DFT results

rev-vdW-DF2 gives As incorporated on the Te sublattice (next to 3 Ga) in trigonal Ga1 Ge2 Sb1 Te5 (P3m1, no. 156) (20% As) a lattice constant a of 4.147 Å, a lattice constant c of 16.32 Å, a mean distance from the doped site to its 3 nearest neighbours of 2.536 Å and a change in volume per atom of -4.878 %.
PBEsol predicts that the (110) surface of CrRuCuIn (P4mm) (4.5 Å film) (remark: not the ground state; doubtful: the cells may differ in a second way, such as a distortion that only some of them made, so their differences needn't come from the stated change) has a surface energy of 1.33 J/m2.
LDA predicts that orthorhombic Ge1 Ru4 Si1 (Pmn2<sub>1</sub>, no. 31) (remark: doubtful: it includes the strain energy of another functional's geometry) has a formation energy of -0.24 eV/atom.
PBE predicts that monoclinic GaAlO<sub>3</sub> (001) (C2/m, no. 12) (22.2 Å film) (remark: doubtful: it includes the strain energy of another functional's geometry) has a surface energy of 1.18 J/m2.
r2SCAN predicts that a 2D sheet of tetragonal Cu1 O2 Sn1 (P4mm, no. 99) (1 layer) has a density of states within about 0.2 eV of the Fermi level of 0.217 states/eV per atom.
optB86b-vdW predicts that rhombohedral Al2 S3 (0001) (R-3c, no. 167) (5.4 Å film) has an electron affinity of 4.04 eV.
PBEsol gives trigonal Mo1 N2 Ti1 (10-10) (P-3m1, no. 164) (9.8 Å film) a surface energy of 2.21 J/m2.
HSE06@PBE predicts that monoclinic Ge1 O4 Sn1 (010) (P2<sub>1</sub>/c, no. 14) (7.0 Å film) has an ionization potential of 9.38 eV.
rev-vdW-DF2 predicts that a 2D sheet of monoclinic Mo1 Re1 S6 W1 (Cm, no. 8) (2 layers) has a work function of 4.45 eV.
r2SCAN gives CsO (Immm) an electron effective mass of 0.59 m_e.
MEAM (force field) predicts that tetragonal Co1 Mn2 Ni1 (110) (P4/mmm, no. 123) (6.1 Å film) has a surface energy of 1.49 J/m2.
HSE06@PBE gives monoclinic Hf2 S4 Se2 Zr1 (C2/m, no. 12) a calculated widest gap near the Fermi level of 1.623 eV and a calculated gap between filled and empty levels of 1.623 eV.
PBEsol+D3(BJ) gives SnSSe (P21/m) a calculated widest gap near the Fermi level of 0.732 eV and a calculated gap between filled and empty levels of 0.732 eV. Experiment gives SnSSe (alloy, P-3m1) a band gap of 1.59 eV (nanostructure, diffuse reflectance).
RPBE gives monoclinic Au3 Pt1 (010) (C2/m, no. 12) (7.1 Å film) (remark: doubtful: it includes the strain energy of another functional's geometry) a surface energy of 1.14 J/m2.
PBEsol predicts that S incorporated on the As sublattice (site 1 of 4) in monoclinic As2 Ga3 P1 (Cm, no. 8) (1 in 8) has a lattice constant a of 20.50 Å, a lattice constant b of 3.954 Å, a lattice constant c of 6.854 Å, a mean distance from the doped site to its 4 nearest neighbours of 2.466 Å and a change in volume per atom of 0.287 %.
LDA predicts that the (001) surface of Ta2TiC3 (I4/mmm) (13.2 Å film) has a work function of 3.93 eV.
PBE predicts that a (001) film of Mg2Zn (about 14 Å thick) has a density of states within about 0.2 eV of the Fermi level of 0.360 states/eV per atom.
PBE gives Zn incorporated on the Al sublattice in rhombohedral Al1 In1 S3 (R32, no. 155) (1 in 6) (remark: doubtful: it includes the strain energy of another functional's geometry) a substitution energy of 2.32 eV.
PBE+D3(BJ) predicts that a 2D sheet of monoclinic Mo1 S2 Te2 W1 (Cm, no. 8) (2 layers) (remark: doubtful: the gap is so narrow that the bands may be crossed or inverted) has a calculated smallest direct gap of 0.447 eV.
PW91 gives orthorhombic Ba1 Si12 Sr1 (Amm2, no. 38) a formation energy of -0.12 eV/atom.
HSE06@PBE gives ZnPS3 (C2/m) a calculated band gap of 3.16 eV. As measured, ZnPS3 (C2/m) has an optical gap of 3.4 eV.
PET-OMAD-S (machine-learned potential) gives cubic Ca1 H6 Os1 Sr1 (F-43m, no. 216) a volume of 11.1 Å³/atom.
r2SCAN predicts that Li at a substitutional site in a sheet of C (3.12% Li) (remark: doubtful) has an electron affinity of 3.02 eV.
LDA predicts that a neutral Cd vacancy in trigonal Cd1 Hg1 Te2 (P3m1, no. 156) (36-atom cell, from the pure elements) (remark: doubtful: it includes the strain energy of another functional's geometry) has a formation energy of 2.53 eV.
LDA predicts that rhombohedral Al2 Ga1 Lu1 O6 (R3, no. 146) has a mean electronic relative permittivity of 3.879, a long-wavelength refractive index (mean over directions) of 1.970 and a birefringence (extraordinary less ordinary index) of -0.053.
WC predicts that Ru2IrAg (Pmmm) has a density of states within about 0.4 eV of the Fermi level of 1.205 states/eV per atom.
PBEsol predicts that Ti4Pt4Sn3Pb (P-43m) has a density of 10.80 g/cm³, a mean distance to the nearest neighbour of 2.662 Å, a lattice constant a of 6.180 Å, a mean distance from Sn to its 4 nearest neighbours of 2.662 Å and a mean distance from Pb to its 4 nearest neighbours of 2.718 Å.
PBE+D3(BJ) predicts that a 2D sheet of beta-InSe (P6<sub>3</sub>/mmc, no. 194) (2 layers) has an ionization potential of 5.66 eV.
PBEsol predicts that Ga incorporated on the Sb sublattice in tetragonal Cu2 Sb1 (P4/nmm, no. 129) (1 in 8) has a density of states within about 0.4 eV of the Fermi level of 0.311 states/eV per atom.
PBEsol predicts that the (110) surface of B2 ZrRu (Pm-3m) (9.1 Å film) has a mean distance to the nearest neighbour of 2.720 Å, a distance between the film's outermost nuclei of 6.909 Å and a shortest distance between two atoms of 2.639 Å.
LDA (VWN) predicts that alpha′-Ag3In (Pm-3m) has a density of states within about 0.2 eV of the Fermi level of 0.311 states/eV per atom and a mean Fermi velocity of 12.14 10⁵ m/s.
revPBE+D3 predicts that layered hexagonal AlN (10-10) (P6<sub>3</sub>/mmc, no. 194) (11.5 Å film) has an electron affinity of 2.69 eV. In experiments on AlN (phase not stated), the electron affinity is 1.9 eV (clean surface, approximate).